DFT results

## (1 1 0)-oriented cubic Ag$_{2}$LiGe surface (space group Fm$\bar{3}$m), t$_{film}$ = 9.1 Å
PBEsol results
remark: doubtful: it includes the strain energy of another functional's geometry
surface energy σ: 0.82 J m⁻²

## (11$\bar{2}$0)-oriented CuPt-ordered GaInP$_{2}$ surface, t$_{film}$ = 4.0 Å
LDA results
remark: doubtful: it includes the strain energy of another functional's geometry
surface energy σ: 0.68 J m⁻²

## SrCaTi2O6 (space group I-42m), neutral O vacancy (site 2 of 2), 40-atom cell
PBEsol results
average displacement of first-nearest-neighbor atoms away from the defect site: 0.105 Å
maximum host-atom displacement Δr$_{max}$: 0.121 Å

## (0 0 1)-oriented tetragonal VNb$_{2}$CN$_{2}$ surface (space group I4/mmm), t$_{film}$ = 20.0 Å
PBE results
electronic DOS in a window of about ±0.2 eV centered on the Fermi energy: 0.547 states/eV per atom

## (0 0 1)-oriented orthorhombic Bi$_{2}$Ca surface (space group Cmcm), t$_{film}$ = 11.3 Å
SevenNet-0 (machine-learned potential) results
surface energy σ: 0.32 J m⁻²

## cubic AlCo$_{4}$Ti (space group F$\bar{4}$3m), point defect Pb$_{Al}$, sublattice concentration 1/4
r2SCAN results
remark: doubtful: it includes the strain energy of another functional's geometry
substitution energy: -0.29 eV

## TaMo3S6Se2 (space group Pm), As substituting for S (site 1 of 6), 16.7% As
LDA results
electronic DOS in a window of about ±0.4 eV centered on the Fermi energy: 0.373 states/eV per atom

## zinc-blende GaP (space group F-43m)
r2SCAN0 results
computed widest DOS gap near the Fermi level E$_{F}$: 3.095 eV
computed E$_{gap}$ (HOMO-LUMO): 3.095 eV
lab value: band gap = 2.26 eV (zinc blende, indirect)

## (0001)-oriented hexagonal LaCl$_{3}$ surface (space group P6$_{3}$/m), t$_{film}$ = 8.6 Å
PBEsol results
electron affinity: 3.06 eV

## rhombohedral Sn$_{2}$SbCl (space group R$\bar{3}$m), point defect Te$_{Sb}$, sublattice concentration 1/7
PBEsol results
unit-cell edge length a: 4.434 Å
lattice constant c: 20.47 Å
mean dopant-site bond length (CN = 6): 3.138 Å
per-atom volume change ΔV/V$_{0}$: 0.572 %

## C (space group R-3m)
r2SCAN+rVV10 results
volume: 8.9 Å3/atom
lab value: C (Fd-3m): volume = 5.67 Å³/atom (303 K, diffraction)

## (11$\bar{2}$0)-oriented w-BN surface, t$_{film}$ = 5.1 Å
PBE results
ionization potential (IP): 6.57 eV